mBJ run on monoclinic Na2AlInSi4O12 [C2] finished: me* = 0.54 m_e
DFT (PBEsol) run on tetragonal InGa3N4 [P-4m2], +2.4% biaxial (001) strain at constant perpendicular cell length (remark: without LO-TO splitting) finished: highest phonon wavenumber at q = 0 (without LO–TO splitting) = 620 cm-1
DFT (LDA) run on Zr2WVO8 [Cmmm] finished: magnetization M = 0.2 μB/atom
hybrid DFT (HSE06) run on GeInSbTe4, 2D form (remark: doubtful) finished: ionisation energy = 5.6 eV
DFT (PBE) run on ZrTiBr3Cl3 [P31m] finished: magnetization M = 0.0 μB/atom
DFT (PBEsol) run on La2Sn2O7 [Fd-3m], on the lattice of La2Pt2O7 finished: me* = 0.38 m_e
DFT (PBE) run on monoclinic MnFeB2 [P2_1/m] finished: magnetization M = 0.8 μB/atom [expt.: MnFeB2 (alloy, Pnma): saturation moment per atom 0.6816 μB (magnetometry)]
DFT (r2SCAN) run on Mg3P2 [Pn-3m] finished: lowest zone-center optical phonon frequency (negative if imaginary) = 36.17 cm-1
revPBE run on orthorhombic NaCaI3 [Pnma] finished: harmonic mean of the directional hole effective masses = 1.143 m_e
SevenNet-l3i5 (machine-learned potential) run on tetragonal HfSnSi2O8 [I-4m2] finished: Voigt–Reuss–Hill shear modulus = 90.67 GPa, Hill-averaged Young's modulus = 236.5 GPa, elastic stiffness constant C11 = 367.3 GPa, elastic stiffness constant C12 = 60.06 GPa, elastic stiffness constant C13 = 140.4 GPa, elastic stiffness constant C33 = 418.4 GPa
AM05 run on rhombohedral rubidium hexafluoroantimonate (RbSbF6) [R-3], biaxially strained by +2.4% in the (10-10) plane finished: me* = 1.05 m_e
DFT (LDA) run on rock-salt indium monotelluride, under 2 GPa finished: volume per atom = 27 Å³ per atom [expt.: InTe (Fm-3m) at ambient pressure: volume 29.22 Å³/atom (diffraction)]
DFT (PBE) run on hexagonal Be4TaCr [P6_3/mmc] finished: formation enthalpy = -0.2 eV per atom
MS2 run on orthorhombic nickel monosilicide (NiSi) [Cmmm] (remark: doubtful: it includes the strain energy of another functional's geometry) finished: formation enthalpy = -0.2 eV per atom [expt.: NiSi (Pnma): formation enthalpy -85.3 kJ/mol (298 K)]
WC run on rhombohedral Pb8S6SeTe [R-3m], -0.5% strain applied along the [0001] axis finished: calculated Eg (direct) = 0.370 eV
DFT (r2SCAN) run on cubic TaHg3 [Pm-3m] (remark: doubtful) finished: N(E) within ~0.2 eV of EF = 0.319 states/eV per atom, mean Fermi velocity ⟨vF⟩ = 6.304 10⁵ m/s
rigid-ion Morse (force field) run on SnGe2O6 [C2/c], -0.5% biaxial strain in the (001) plane finished: volume per atom = 14 Å³ per atom
DFT (PBEsol) run on YSc2InN4 [R3m] finished: me* = 0.41 m_e
DFT (PBE) run on rhombohedral CuCo3 [R-3m] finished: volume per atom = 11 Å³ per atom
PBE+U run on KNiGa3O6 [P-1] finished: magnetization M = 0.2 μB/atom
r²SCAN+rVV10 run on graphite (carbon) [P6_3/mmc], biaxially strained by +1% in the (0001) plane finished: cell parameter a = 2.482 Å, unit cell dimension c = 6.687 Å, density ρ = 2.236 g cm⁻³, mean nearest-neighbour (NN) spacing = 1.433 Å, min. C–1NN distance = 1.433 Å, distance from carbon to the furthest atom in its first coordination sphere = 1.433 Å [expt.: unstrained C (graphite, P63/mmc): a = 2.46, c = 6.71 Å (pyrolytic graphite); unstrained C (lonsdaleite, P63/mmc): density 3.51 g/cm³]
rev-vdW-DF2 run on ZrCl3 [P63/mcm], -3.6% biaxial strain in the (10-10) plane, other dimensions held (remark: doubtful: the average over energy may be far from the value at the Fermi level itself, and can even change the other way) finished: N(E) within ~0.2 eV of EF = 0.351 states/eV per atom
PET-MAD-S 1.6 (machine-learned potential) run on tetragonal HfMoC2 [P4/mmm] finished: Voigt–Reuss–Hill shear modulus = 133.1 GPa, Hill-averaged Young's modulus = 342.2 GPa, elastic stiffness constant C11 = 423.4 GPa, elastic stiffness constant C12 = 260.7 GPa, elastic stiffness constant C13 = 117.4 GPa, elastic stiffness constant C33 = 561.4 GPa
DFT (PBE) run on triclinic Si9Ge3N16 [P1], biaxially strained by -1% in the (100) plane finished: distance from nitrogen to the furthest atom in its first coordination sphere = 1.861 Å, relative change in the (100) interplanar spacing = 0.594 %
DFT (PBEsol) run on rhombohedral BaAl2HfO6 [R32] finished: me* = 0.52 m_e
DFT (LDA) run on orthorhombic MoW3S8 [Imm2] finished: volume per atom = 17 Å³ per atom
GW (G0W0@PBE) run on Zn2SSe [P-4m2] finished: calculated Eg (direct) = 2.538 eV
HSE06@PBE run on Hf2ZrS6, sheet, -2% biaxial strain in its plane finished: ionisation energy = 6.7 eV
DFT (PBE) run on orthorhombic Cu3CSe [Amm2] finished: calculated bandgap = 0.0 eV
DFT (PBE) run on hexagonal zirconium nitride (ZrN) [P6_3/mmc], -3% axial strain along [1-100] at fixed cross-section finished: mean nearest-neighbour (NN) spacing = 2.254 Å, min. Zr–1NN distance = 2.254 Å, distance from zirconium to the furthest atom in its first coordination sphere = 2.289 Å
r²SCAN0 run on ceria (cerium dioxide) [Fm-3m], biaxially strained by +1% in the (111) plane finished: calculated bandgap = 4.6 eV [expt.: unstrained CeO2 (Fm-3m): band gap 3.19 eV]
PET-OMat-S (machine-learned potential) run on tetragonal HfFeCo3Ni3 [P4mm] finished: Voigt–Reuss–Hill shear modulus = 79.06 GPa, Hill-averaged Young's modulus = 205.8 GPa, elastic stiffness constant C11 = 243.1 GPa, elastic stiffness constant C12 = 130.5 GPa, elastic stiffness constant C13 = 145.6 GPa, elastic stiffness constant C33 = 228.4 GPa